DFT results

| Compound | Symmetry | Case | Theory | Remark | Result | expt. |
|---|---|---|---|---|---|---|
| Ga1 In1 Se3 | No. 160 | 2D form, 1 layer thick | MACE-MPA-0 (machine-learned potential) | doubtful: it includes the strain energy of another functional's geometry | formation enthalpy -0.52 eV/atom | - |
| rutile TiO2(100) surface | No. 136 | film thickness 9.2 Å | PBE | - | valence band maximum below the vacuum level 7.67 eV | TiO2 (P42/mnm): ionisation energy 7.36 eV (single crystal, (001) face, photoelectron spectroscopy) |
| H4 K2 Pt1(100) surface | No. 139 | film thickness 5.7 Å | HSE06@PBE | - | valence band maximum below the vacuum level 5.72 eV | - |
| S1 Se1 Zr1 | No. 186 | - | PBE+D3(BJ) | - | volume 22.8 Å3/atom | - |
| B3 N2 P1 | No. 8 | neutral missing nitrogen atom (site 3 of 4), 36-atom host supercell, chemical potentials taken from the elemental phases | PBEsol | - | energy of formation 2.98 eV | - |
| La1 O3 Y1(11-20) surface | No. 156 | film thickness 3.8 Å | HSE06@PBE | - | EA 1.24 eV | - |
| CsCl-type PdAl | - | - | PBE | - | volume 14.6 Å3/atom | - |
| Ni1 Pt1 Si1(11-20) surface | No. 156 | film thickness 5.8 Å | PBE | - | work function φ 4.90 eV | - |
| ordered Hf0.5Ti0.5N | No. 123 | neutral hafnium-on-titanium antisite, +2% biaxial strain in the (001) plane, 32-atom supercell | PBEsol | - | density of electronic states g(E) within roughly 0.4 eV on either side of the Fermi level 0.380 states/eV per atom | - |
| Na6 Sn2 Zn1 | No. 12 | substitutional antimony on the tin site, x_Sb = 12.5% | r2SCAN | - | lattice parameter along the a axis 9.991 Å; lattice parameter b 5.441 Å; c-axis length 9.321 Å; mean distance between the dopant and the closest atom 2.587 Å; volume change per atom -0.480 % | - |
| Nb1 S2 Se2 W1 | No. 187 | - | PBE+D3(BJ) | doubtful | density of electronic states g(E) within roughly 0.4 eV on either side of the Fermi level 0.392 states/eV per atom | - |
| rhombohedral BN | - | 2D form, 1 layer thick | TPSS | doubtful | effective mass of electrons 0.95 m_e | - |
| N3 Nb1 Ta2(10-10) surface | No. 190 | film thickness 9.0 Å | PBEsol | - | work function φ 4.58 eV | - |
| Ge2SiN4 | Pm | - | MS2 | doubtful: it includes the strain energy of another functional's geometry | formation enthalpy -0.41 eV/atom | - |
| CsAlO2 | Fd-3m | Hg substituting for Al, 1 in 8 | PBE | - | theoretical max. energy gap near EF 2.792 eV; theoretical highest occupied to lowest unoccupied eigenvalue gap 0.043 eV | - |
| 2H-WTe2 | P63/mmc | sheet, 2 layers | vdW-DF-cx | - | EA 3.84 eV | - |
| Bi1 K1 S2 | No. 166 | - | HSEsol | - | theoretical max. energy gap near EF 2.115 eV; theoretical highest occupied to lowest unoccupied eigenvalue gap 2.115 eV | band gap 1.55 eV (powder, diffuse reflectance) |
| ordered Ga0.5Al0.5P0.5Sb0.5 | No. 160 | neutral missing gallium atom, 28-atom host supercell, chemical potentials taken from the elemental phases | LDA | - | energy of formation 1.73 eV | - |
| Al2 Co1 Ni1 | No. 139 | - | PBE | - | lattice parameter along the a axis 4.051 Å; c-axis length 11.61 Å; D_calc 5.980 g/cc; mean nearest-neighbour distance 2.478 Å; minimum nearest-neighbour distance 2.476 Å | - |
| stishovite (SiO2) | No. 136 | - | PET-OMat-S (machine-learned potential) | - | volume 8.0 Å3/atom | volume 7.76 Å³/atom (diffraction) |
| Ni1 Ru1 Ta4(100) surface | No. 97 | film thickness 12.5 Å | PBE | - | surface energy per unit area 2.67 J/m2 | - |
| O2 Zr1 | No. 164 | substitutional nitrogen on the oxygen site, x_N = 5.56% | r2SCAN+D3(BJ) | - | total spin moment per cell 0.999 μB; largest local magnetic moment (spin contribution) 0.548 μB | - |
| ordered chalcopyrite ZnSnP2(110) surface | - | film thickness 4.0 Å | PBEsol | - | surface energy per unit area 0.67 J/m2 | - |
| chalcopyrite CuInSe2 | I-42d | (110) surface, 4.1 Å film | HSE06 | - | EA 3.68 eV | CuInSe2 (chalcopyrite, I-42d): electron affinity 4.58 eV (300 K) |
| Cu2 Pt1(001) surface | No. 139 | film thickness 4.9 Å | PBEsol | - | density of electronic states g(E) within roughly 0.2 eV on either side of the Fermi level 0.486 states/eV per atom | - |
| η-Hf3N2(11-20) surface | No. 166 | film thickness 11.2 Å | rev-vdW-DF2 | doubtful: it includes the strain energy of another functional's geometry | surface energy per unit area 2.82 J/m2 | - |
| MnP-type PdGe(010) surface | No. 62 | film thickness 5.4 Å | revPBE | doubtful: it includes the strain energy of another functional's geometry | surface energy per unit area 0.97 J/m2 | - |
| ordered Ba0.5Sr0.5F2 | No. 166 | substitutional calcium on the strontium site, substitution level 1/4 | PET-OMat-S (machine-learned potential) | - | energy of substitution 0.32 eV | - |
| Bi1 S3 Sb1 Y4 | No. 187 | - | revPBE | doubtful: it includes the strain energy of another functional's geometry | formation enthalpy -1.44 eV/atom | - |
| ordered AlP0.2As0.6Sb0.2(11-20) surface | No. 160 | film thickness 4.0 Å | LDA | - | EA 3.70 eV | - |
| TaWSSe3 | P3m1 | - | PBE+D3(BJ) | - | lattice parameter along the a axis 3.319 Å; c-axis length 12.54 Å | - |
| Cl4 F2 Zr3 | - | 2D form | PBEsol | - | mean nearest-neighbour distance 2.389 Å; distance between the outermost atomic planes 3.558 Å; lattice parameter along the a axis 5.610 Å; average nearest-neighbor distance around Cl (CN = 3) 2.577 Å; average nearest-neighbor distance around F (CN = 3) 2.238 Å | - |